AuIn2 [Fm-3m], -1% equibiaxial strain in (001) | PBEsol | phonon-limited resistivity at 300 K: 7.4 μΩ cm; vs measured: unstrained AuIn2 (Fm-3m): resistivity 6.3 μΩ cm (273 K)
WC-type molybdenum monocarbide, at 20 GPa | PBEsol | phonon-limited resistivity at 300 K: 6.2 μΩ cm; vs measured: MoC (hexagonal) at ambient pressure: resistivity 50 μΩ cm
V (vanadium) [Im-3m], +1% equibiaxial strain in (001) | r2SCAN (remark: doubtful) | phonon-limited resistivity at 300 K: 31.4 μΩ cm; vs measured: unstrained V (Im-3m): resistivity 19.9 μΩ cm (295 K, ideal, residual resistivity subtracted)
δ′-LiAl3 | PBEsol | phonon-limited resistivity at 300 K: 4.8 μΩ cm
B2 SiOs | r2SCAN | phonon-limited resistivity at 300 K: 4.5 μΩ cm
rock-salt HfN [Fm-3m] | r2SCAN | phonon-limited resistivity at 300 K: 15.9 μΩ cm; vs measured: resistivity 33 μΩ cm (rock-salt, bulk, approximate)
fluorite-type platinum dialuminide [Fm-3m], +3% equibiaxial strain in (110) | r2SCAN | phonon-limited resistivity at 300 K: 7.9 μΩ cm
Na (sodium) [C2/m] | r2SCAN | phonon-limited resistivity at 300 K: 3.0 μΩ cm; vs measured: Na (bcc, Im-3m): resistivity 4.2 μΩ cm (273 K)
fcc scandium dihydride | r2SCAN | phonon-limited resistivity at 300 K: 14.9 μΩ cm
NaCl-type hafnium monocarbide | r2SCAN | phonon-limited resistivity at 300 K: 13.1 μΩ cm; vs measured: resistivity 45 μΩ cm (rock salt)
C15 YRh2 | r2SCAN | phonon-limited resistivity at 300 K: 25.0 μΩ cm
body-centered cubic rubidium, -0.8% equibiaxial strain in (001) | r2SCAN (remark: doubtful: the k-mesh, or the interpolation on it, may be too coarse) | phonon-limited resistivity at 300 K: 5.0 μΩ cm; vs measured: unstrained Rb (bcc, Im-3m): resistivity 12.5 μΩ cm (293 K)
Ti2Li [I4/mmm] | PBEsol | phonon-limited resistivity at 300 K: 27.3 μΩ cm
AuGa2 [Fm-3m] | r2SCAN | phonon-limited resistivity at 300 K: 10.2 μΩ cm; vs measured: resistivity 13 μΩ cm (295 K, quoted from Jan et al.)
tetragonal diplatinum silicide, at 4 GPa | PBEsol | phonon-limited resistivity at 300 K: 4.0 μΩ cm; vs measured: Pt2Si (I4/mmm): resistivity 35.2 μΩ cm (film, 295 K, four-point probe)
B2 ScAg [Pm-3m] | r2SCAN | phonon-limited resistivity at 300 K: 19.0 μΩ cm
W2IrAg [Pmm2] | PBEsol | phonon-limited resistivity at 300 K: 28.7 μΩ cm
AlB2-type TiB2 [P6/mmm] | r2SCAN | phonon-limited resistivity at 300 K: 6.9 μΩ cm; vs measured: resistivity 6.6 μΩ cm (single crystal, 298 K)
CsCl-type ScCd | r2SCAN (remark: doubtful) | phonon-limited resistivity at 300 K: 18.4 μΩ cm
CaAl2Ge2 [P-3m1] | PBEsol (remark: doubtful) | phonon-limited resistivity at 300 K: 54.0 μΩ cm
NbMo2CN2 [P-6m2] | r2SCAN | phonon-limited resistivity at 300 K: 15.3 μΩ cm
WMoIrAg [Pmm2] | PBEsol | phonon-limited resistivity at 300 K: 27.7 μΩ cm
hcp yttrium, +0.5% equibiaxial strain in (0001) | r2SCAN | phonon-limited resistivity at 300 K: 58.5 μΩ cm; vs measured: unstrained Y (P63/mmc): resistivity 59.6 μΩ cm (polycrystal, 295 K, handbook value)
hexagonal vanadium diboride, [0001], [11-20] shear strain component = +4.5% | r2SCAN | phonon-limited resistivity at 300 K: 8.5 μΩ cm; vs measured: unstrained VB2 (P6/mmm): resistivity 13 μΩ cm
LaAl4 [I4/mmm] | PBEsol | phonon-limited resistivity at 300 K: 19.8 μΩ cm
cubic tantalum monocarbide, -0.5% equibiaxial strain in (001) | r2SCAN | phonon-limited resistivity at 300 K: 18.6 μΩ cm; vs measured: unstrained TaC (Fm-3m): resistivity 25 μΩ cm (298 K)
AuCd-type MoPt, +1.5% equibiaxial strain in (010) | PBEsol | phonon-limited resistivity at 300 K: 21.5 μΩ cm
Ti2HfCN2 [P3m1] | r2SCAN | phonon-limited resistivity at 300 K: 25.7 μΩ cm
LuH2 (lutetium dihydride) [Fm-3m], with the lattice vectors of ScH2 | r2SCAN | phonon-limited resistivity at 300 K: 10.5 μΩ cm; vs measured: unstrained LuH2 (cubic fluorite, Fm-3m): resistivity 9.3 μΩ cm (295 K, four-probe resistivity)
TaRhAl2 [P4/mmm] | r2SCAN | phonon-limited resistivity at 300 K: 16.7 μΩ cm
Ti2AlN [P6_3/mmc] | PBEsol | phonon-limited resistivity at 300 K: 18.1 μΩ cm; vs measured: resistivity 25 μΩ cm (300 K, residual resistivity ratio 8.6)
Nb2TaCN2 [P3m1] | PBEsol | phonon-limited resistivity at 300 K: 19.0 μΩ cm